| Crystal | Space group | measured | Functional | Remark | Formation energy [eV/atom] |
|---|---|---|---|---|---|
| W4Ta3 | No. 160 | - | DFT (PBEsol) | - | -0.09 |
| AlNaSiO4 | No. 82 | AlNaSiO4 (nepheline, P63): formation enthalpy = -2082 kJ/mol (298 K) | DFT (r2SCAN) | - | -3.02 |
| TiMo2S6 | No. 162 | - | DFT (r2SCAN) | doubtful: it includes the strain energy of another functional's geometry | -0.94 |
| A15 V3Ge | Pm-3n | formation enthalpy = -141.2 kJ/mol (cubic, 298 K) | PET-OMat-S (machine-learned potential) | - | -0.33 |
| copper germanium sulfide | No. 8 | Cu2GeS3 (Cc): formation enthalpy = -213.7 kJ/mol (298 K, EMF with Cu4RbCl3I2 solid electrolyte) | MACE-MPA-0 (machine-learned potential) | - | -0.27 |
| W2AlCuO8 | No. 164 | - | DFT (PBEsol) | - | -2.03 |
| cesium hexafluorobromate | No. 166 | - | SevenNet-0 (machine-learned potential) | - | -1.53 |
| NiPtCo5Fe7 | No. 99 | - | N12 | doubtful: it includes the strain energy of another functional's geometry | 0.00 |
| PdCN2 | No. 194 | - | SevenNet-l3i5 (machine-learned potential) | - | 0.40 |
| CdSnPbSe3 | No. 44 | - | SevenNet-0 (machine-learned potential) | - | -0.50 |
| ordered Pb2SnS1.5Se1.5 | No. 8 | - | DFT (PBEsol) | - | -0.51 |
| PbSiC3 | R3m | - | r2SCAN+rVV10 | - | 1.15 |
| Ga4Ca5Ge | No. 123 | - | PET-OMat-S (machine-learned potential) | doubtful: it relaxed to a cell whose proportions differ from the given one's by over 8% | -0.44 |
| Ti4CuMg3N8 | No. 1 | - | DFT (r2SCAN) | - | -1.38 |
| Pd3W | No. 223 | - | hybrid DFT (HSE06) | - | -0.01 |
| CdZrCu4 | F-43m | - | DFT (PBEsol) | - | -0.17 |
| AuGe4 | No. 68 | - | MACE-MPA-0 (machine-learned potential) | - | 0.14 |
| CuAsS | No. 60 | CuAsS (Pnma): formation enthalpy = -64.3 kJ/mol (at 298 K, by electromotive force measurements) | DFT (r2SCAN) | - | -0.25 |
| ordered Ba0.5Sr0.5Ga2O4 | No. 1 | - | DFT (r2SCAN) | doubtful: it includes the strain energy of another functional's geometry | -2.46 |
| BiZnV | No. 139 | - | DFT (PBEsol) | - | 0.09 |
| NbHfBaNaO6 | No. 216 | - | DFT (PBEsol) | - | -2.98 |
| ZnNi9Sb2 | No. 123 | - | DFT-LDA | - | -0.20 |
| KYSrSe3 | No. 63 | - | DFT (PBEsol) | doubtful: the cell's symmetry or starting geometry may have kept it from a lower structure | -1.58 |
| CrLi2Cl4 | No. 12 | - | DFT (r2SCAN) | - | -1.78 |